Computed values

Task: estimate the DFT (PBEsol) result for Fr2ZnH4 (I4/mmm).
Answer: formation energy -0.10 eV/atom

Q: What does PET-OMat-S (machine-learned potential) give for La2CrNiO6 (R-3)?
A: The elastic constant C44 is 54.34 GPa, the Poisson's ratio (Hill average) is 0.315, the longitudinal speed of sound in a polycrystal is 6.004 km/s, the transverse speed of sound in a polycrystal is 3.122 km/s and the elastic Debye temperature is 453.5 K.

Task: estimate the SevenNet-0 (machine-learned potential) result for In5NP4 (R3m).
Answer: bulk modulus 62 GPa

Q: What does DFT (PBEsol) give for NbVPt8 (Cmmm) (using the NbVAu8 cell parameters)?
A: The density of states within about 0.2 eV of the Fermi level is 1.228 states/eV per atom.

Task: estimate the DFT (PBEsol) result for Cs2Na2HgAs2 (R-3m).
Answer: volume 37.1 Å³/atom

Q: What does PET-OMAD-S (machine-learned potential) give for Cd2HgAsI3 (Pm)?
A: The formation energy is -0.43 eV/atom.

Task: estimate the PET-MAD-S 1.6 (machine-learned potential) result for Cs2SCl4IBr (I4mm).
Answer: formation energy -1.16 eV/atom

Task: estimate the DFT (r2SCAN) result for Ca3Cd6BiSb2 (C2/m) (remark: doubtful).
Answer: density of states within about 0.4 eV of the Fermi level 0.326 states/eV per atom

Task: estimate the PET-OMAD-S (machine-learned potential) result for V4Cu2CN (P-3m1).
Answer: volume 11.0 Å³/atom

Task: estimate the r2SCAN+rVV10 result for CuPbSeTe (Pmn21).
Answer: volume 27.5 Å³/atom

Task: estimate the DFT (r2SCAN) result for TaNb2N3 (P31m) (using the TaW2N3 cell parameters).
Answer: mean distance to the nearest neighbour 1.950 Å and mean distance from the Nb site to its 4 nearest neighbours 2.051 Å

Q: What does DFT (PBEsol) give for Al2NP (R3m) (-3% biaxial strain parallel to (0001)) (remark: without LO-TO splitting)?
A: The highest zone-center phonon frequency is 644 cm-1.

Q: What does PBEsol+DMFT give for Rh2PtAl3 (P4/mmm)?
A: The largest lasting moment of a d shell in the paramagnet is 0.073 μB, the largest instantaneous moment of a d shell is 1.113 μB and the mass enhancement of the quasiparticles is 1.076.

Q: What does DFT (r2SCAN) give for CuGePS (R3m)?
A: The volume is 18.7 Å³/atom.

Q: What does GFN1-xTB (tight binding) give for 9R Cu?
A: The volume is 14.0 Å³/atom.
As measured, Cu (Fm-3m) has a volume of 11.83 Å³/atom (diffraction).

Task: estimate the DFT (r2SCAN) result for NaAuCdSiS2Se2 (P1).
Answer: mean electron effective mass 0.30 m_e